formula  space group  case  functional  remark  result  lab value
Cd1 Sn1 Ti6  #25  -  vdW-DF-C09  -  calculated band gap 0.0 eV  -
Ac1 Mn1 O6 Te1  #149  -  r²SCAN  -  volume 14 Å³/atom  -
Hf1 Si4 W1 Zr2  #25  on the lattice of HfWTi2Si4  LDA  -  density of states within about 0.2 eV of the Fermi level 0.511 states/eV per atom  -
C8 O4 S2  #29  -  HSE06+D3(BJ)  -  electron effective mass 3.53 m_e  -
Au1 O3 Sm1  #221  -  PBEsol  -  volume 13 Å³/atom  -
L12 ZrIr3  Pm-3m  at 2 GPa  SCAN  -  volume 15 Å³/atom  ZrIr3 (Pm-3m) at ambient pressure: volume 15.29 Å³/atom (diffraction)
Ir2 Mg1 Ta1  #123  -  PBEsol  -  formation energy -0.5 eV/atom  -
ordered Mg0.5Zn0.5HfPt2  #166  -  vdW-DF-cx  doubtful: it includes the strain energy of another functional's geometry  formation energy -1.0 eV/atom  -
Li4 Sc3 Si4  #71  -  GAM  -  density of states within about 0.4 eV of the Fermi level 0.255 states/eV per atom  -
Ag1 Gd1 O1 Se1  #129  -  HSE06  -  volume 19 Å³/atom  -
Ag1 In1 Sb1  #107  -  PBEsol  -  volume 23 Å³/atom  -
Li6TaBiO8  Fmm2  -1% uniaxial strain along [010]  HSE06  -  volume 10 Å³/atom  -
Cs1 In1 S2  #166  on the lattice of CsScS2  PBEsol  -  hole mass (harmonic mean over directions) 0.631 m_e  -
CsNa2Bi  Pmmn  -  LDA  -  density of states within about 0.2 eV of the Fermi level 0.161 states/eV per atom  -
Sr4Au3Sb  I4/mmm  -  HSE12s+SOC  -  calculated band gap 0.0 eV  -
TiTa5Ge3  R3  +1.6% biaxial strain in the (0001) plane, other dimensions held  r²SCAN  -  mean distance to the nearest neighbour 2.627 Å; shortest distance from Ti to its first shell of neighbours 2.614 Å; longest distance from Ti to its first shell of neighbours 2.886 Å  -
Co3 Sc4  #166  on the lattice of Sc4Ir3  SevenNet-0 (machine-learned potential)  -  elastic constant C44 34.24 GPa; Poisson's ratio (Hill average) 0.313; longitudinal speed of sound in a polycrystal 4.381 km/s; transverse speed of sound in a polycrystal 2.288 km/s; elastic Debye temperature 284.4 K  -
B20 CrGe  -  -1.5% uniaxial strain along [111]  SevenNet-l3i5 (machine-learned potential)  -  energy relative to the unstrained cell 1.725 meV/atom; uniaxial stress, positive in tension -2.707 GPa  -
Zn3Al2S5Se  R3  +3% biaxial strain in the (0001) plane, other dimensions held  revPBE0  -  onset of strong absorption (10 per μm) 4.920 eV; reflectance at 589 nm 14.12 %; refractive index at 589 nm 2.204; extinction coefficient at 589 nm 0.000; refractive index at 193 nm 3.268; extinction coefficient at 193 nm 0.973  -
In3 Pd4 Sb1 Sn2  #156  -  SevenNet-l3i5 (machine-learned potential)  -  elastic constant C44 18.08 GPa; Poisson's ratio (Hill average) 0.420; longitudinal speed of sound in a polycrystal 3.403 km/s; transverse speed of sound in a polycrystal 1.261 km/s; elastic Debye temperature 152.0 K  -
S1 Zr2  #194  -  HSE06  -  formation energy -1.2 eV/atom  -
BeSiN2  Pmn21  -  r²SCAN  -  volume 9 Å³/atom  BeSiN2 (Pna21): volume 8.36 Å³/atom (diffraction)
ilmenite MgSnO3  -  -  r2SCAN+rVV10  doubtful: it includes the strain energy of another functional's geometry  formation energy -2.5 eV/atom  -
Cd1 Cu2 Se4 Sn1  #40  -  PET-OMAD-S (machine-learned potential)  -  transverse speed of sound in a polycrystal 1.608 km/s; elastic Debye temperature 187.1 K  -
ordered MgNi5As1.5P0.5  #5  +1.5% biaxial strain in the (010) plane  r²SCAN  -  density of states within about 0.4 eV of the Fermi level 0.599 states/eV per atom; energy relative to the unstrained cell 3.794 meV/atom; mean in-plane stress, positive in tension 3.207 GPa  -
Ag2CaI4  C2/m  -  PBEsol  -  shear modulus (Hill average) 5.04 GPa; Young's modulus (Hill average) 13.63 GPa; Poisson's ratio (Hill average) 0.351; longitudinal speed of sound in a polycrystal 2.077 km/s; transverse speed of sound in a polycrystal 0.996 km/s  -
Au4 Cu3 Mn2  #12  -  PET-OMat-S (machine-learned potential)  -  formation energy -0.1 eV/atom  -
Ag2 Cu1 Li3  #38  -3% biaxial strain in the (001) plane  optB86b-vdW  -  density of states within about 0.2 eV of the Fermi level 0.319 states/eV per atom  -
ordered Ge0.5Sn0.5VC  #119  -  PET-OMat-S (machine-learned potential)  -  volume 16 Å³/atom  -
ordered Ti2IrSi1.5Ge0.5  #71  -  LDA  -  density of states within about 0.4 eV of the Fermi level 0.577 states/eV per atom  -
S5 Sn1 Te1 V2  #156  -  HSE06+D3(BJ)  -  density of states within about 0.2 eV of the Fermi level 0.052 states/eV per atom; spin polarisation near the Fermi level 72.76 %; largest spin moment on one atom 1.366 μB  -
BaCdZn2  R3m  -  vdW-DF-cx  -  formation energy -0.2 eV/atom  -